Simulation summary

PBEsol run on (110) YGdN2 surface (P4/mmm), slab thickness = 7.3 Å finished: work function = 2.9 eV
PBEsol run on ZrN (P63/mmc), (10-10) surface, 11.0 Å film finished: work function = 4.0 eV [measured: ZrN (Fm-3m): work function = 3.9 eV]
revPBE run on WTaS4, chlorine-for-sulfur substitution (next to 1 Ta and 2 W) in a sheet, 12.5% Cl substitution (remark: doubtful) finished: work function = 5.6 eV
r²SCAN run on CrTa3Se8, free-standing 2D crystal finished: work function = 4.8 eV
PBEsol run on (110) CuAgO4 surface (Imma), slab thickness = 8.1 Å finished: work function = 6.9 eV
PBE run on (001) TaSTe surface (F-43m), slab thickness = 5.3 Å finished: work function = 4.7 eV
LDA run on Ti2GeSi3 (C2), (100) surface, 8.4 Å film finished: work function = 4.4 eV
PBE run on (001) MnP-type NiSi surface, slab thickness = 8.4 Å finished: work function = 4.5 eV [measured: NiSi (Pnma): work function = 4.82 eV]
rVV10 run on (110) AlCu2Co2 surface (Imm2), slab thickness = 8.3 Å finished: work function = 4.9 eV
PBEsol+D3(BJ) run on (001) Cu surface, slab thickness = 7.3 Å finished: work function = 4.3 eV [measured: work function = 4.6 eV (single crystal, (001) face)]
HSE06 run on (010) NbTaSb2 surface (Imm2), slab thickness = 9.3 Å (remark: doubtful: the step to a band edge, which was taken from another method's bands, may not hold here) finished: work function = 4.7 eV
PBEsol run on (110) Ni2CoFe2 surface (I4/mmm), slab thickness = 7.0 Å finished: work function = 4.8 eV
PBE run on (100) C54 TiSi2 surface (Fddd), slab thickness = 7.2 Å finished: work function = 3.9 eV [measured: TiSi2 (Fddd): work function = 3.95 eV]
PBE run on (110) zinc-blende TaC surface, slab thickness = 15.3 Å finished: work function = 3.8 eV [measured: TaC (Fm-3m): work function = 3.7 eV (in vacuum, approximate)]
optB88-vdW run on TaSe2 (P63/mmc), free-standing 2D crystal, 5-layer stack finished: work function = 5.6 eV [measured: TaSe2 (P63/mmc): work function = 5.5 eV (film, 4 layers, in-situ ultraviolet photoemission)]
r²SCAN+rVV10 run on CdI2-type FeBr2, free-standing 2D crystal, layer number N = 1 finished: work function = 5.3 eV
PBEsol run on NiRhCuAl (Pmm2), (110) surface, 6.4 Å film finished: work function = 4.9 eV
r²SCAN run on (101) AlZr2 surface (I4/mcm), slab thickness = 12.7 Å finished: work function = 3.6 eV
LDA run on HfTiS2Se2 (Pm), sheet, 1 layer finished: work function = 5.6 eV
PBEsol run on (100) Mn2CrSe3 surface (Immm), slab thickness = 3.7 Å finished: work function = 4.5 eV
PBEsol run on (110) AlZnIr4B4 surface (C2/m), slab thickness = 5.7 Å finished: work function = 4.8 eV
r²SCAN run on (001) Au2Ti surface (I4/mmm), slab thickness = 16.9 Å (remark: doubtful) finished: work function = 5.1 eV
LDA run on (11-20) PbSiGe2 surface (P3m1), slab thickness = 6.3 Å finished: work function = 4.9 eV
r²SCAN run on (0001) hcp Ge surface, slab thickness = 10.0 Å finished: work function = 4.4 eV [measured: Ge (Fd-3m): work function = 4.5 eV (contact potential)]